Within GGA-PBEsol, AgCuNiSn [F-43m] is found to have a volume of 15.0 Å³ per atom.
HgSiN2 [P3m1] was studied in MACE-MPA-0 (machine-learned potential), where its volume equals 12.5 Å³ per atom.
Within GGA-PBE, NbW2HfC4 [No. 25] is found to have a volume of 11.4 Å³ per atom.
Within GGA-PBEsol, rock-salt SnSe ((001) in-plane biaxial strain of +2%) is found to have a volume of 27.2 Å³ per atom. In experiments on unstrained SnSe (Fm-3m), the volume is 27.27 Å³/atom (diffraction).
monoclinic ZrO2 [No. 14] ((010) in-plane biaxial strain of -0.75%) was studied in DFT-LDA, where its volume equals 11.1 Å³ per atom. Experimentally, unstrained ZrO2 (P21/c) has a volume of 11.74 Å³/atom (diffraction).
InBNP [No. 156] ((0001) in-plane biaxial strain of -0.8%) was studied in GGA-PBEsol, where its volume equals 13.5 Å³ per atom.
Within rev-vdW-DF2, Na4H3F [No. 221] ([110] axis strained uniaxially by -1%) is found to have a volume of 13.6 Å³ per atom.
Within r2SCAN+D3(BJ), rock-salt LuS [Fm-3m] is found to have a volume of 18.9 Å³ per atom. In experiments on it, the volume is 18.85 Å³/atom (diffraction).
Within GGA-PBEsol, CuAgCr2Ti2S8 [Imm2] (+2% uniaxial strain along [100]) is found to have a volume of 17.7 Å³ per atom.
anatase TiO2 [I41/amd] (+0.75% biaxial strain in the (001) plane) was studied in GFN1-xTB (tight binding), where its volume equals 10.2 Å³ per atom. When unstrained TiO2 (I41/amd) is measured, the volume is 11.35 Å³/atom (298 K, diffraction).
Within GGA-PBEsol, ordered MnP0.5As0.5 [No. 31] ((001) in-plane biaxial strain of +3%) is found to have a volume of 13.0 Å³ per atom.
Within GFN1-xTB (tight binding), Ge5C3 [No. 156] (at 4 GPa) is found to have a volume of 15.8 Å³ per atom.
Within GGA-PBEsol, PdPtSi2 [No. 11] is found to have a volume of 14.7 Å³ per atom.
Hg2Na2CSe [No. 187] was studied in MACE-MPA-0 (machine-learned potential), where its volume equals 22.8 Å³ per atom.
GaAlPAs [P3m1] (+1% biaxial strain in the (0001) plane) was studied in GGA-PBEsol, where its volume equals 21.9 Å³ per atom.
Sn4ZnCdO10 [No. 38] was studied in MACE-MPA-0 (machine-learned potential), where its volume equals 14.1 Å³ per atom.
Within PET-MAD-S 1.6 (machine-learned potential), ordered Hf0.75Zr0.25O2 [No. 25] ((100) in-plane biaxial strain of -1.6%) is found to have a volume of 10.9 Å³ per atom.
FeMg2Rb3F9 [No. 194] was studied in PBE+U, where its volume equals 15.1 Å³ per atom.
CdHg2Zn2S5 [Imm2] (+1.5% biaxial strain in the (010) plane) was studied in GGA-PBE, where its volume equals 24.3 Å³ per atom.
Within GGA-PBE, BiV4NaO8 [No. 160] (remark: doubtful) is found to have a volume of 11.4 Å³ per atom.
Within PET-OMat-S (machine-learned potential), Au [No. 225] is found to have a volume of 17.9 Å³ per atom. In experiments on it, the volume is 16.96 Å³/atom (diffraction).
BN [P63/mmc] (started as NiAs type) was studied in rev-vdW-DF2, where its volume equals 5.4 Å³ per atom. When BN (F-43m) is measured, the volume is 5.91 Å³/atom (diffraction).
ordered Ta0.5Nb0.5C [No. 174] ((0001) in-plane biaxial strain of -1.5%) was studied in DFT-LDA, where its volume equals 11.6 Å³ per atom.
Within GGA-PBEsol, TaAlSr2O6 [No. 123] ((110) in-plane biaxial strain of +1.5%) is found to have a volume of 12.3 Å³ per atom.
Pb3Cu3VTi [No. 99] was studied in GGA-PBEsol, where its volume equals 17.9 Å³ per atom.
NbScC2 [No. 123] was studied in MACE-MPA-0 (machine-learned potential), where its volume equals 11.9 Å³ per atom.
Al3NiRu2 [No. 47] ([100] axis strained uniaxially by +0.75%) was studied in PET-MAD-S 1.6 (machine-learned potential), where its volume equals 12.8 Å³ per atom.
Within GGA-PBEsol, GeOSe [P4/nmm] is found to have a volume of 18.8 Å³ per atom.
fcc Ir [No. 225] (at 4.5 GPa) was studied in MACE-MPA-0 (machine-learned potential), where its volume equals 14.2 Å³ per atom. In the lab, Ir (Fm-3m) at ambient pressure shows a volume of 14.15 Å³/atom (diffraction).
Within GGA-PBEsol, LiFeS2 [C2/m] (-1.5% biaxial strain in the (001) plane) is found to have a volume of 13.5 Å³ per atom.
ordered Mg0.5Zn0.5O [No. 115] was studied in DFT-LDA, where its volume equals 11.4 Å³ per atom.
CoNiF4 [Cmmm] was studied in GGA-PBE, where its volume equals 11.8 Å³ per atom.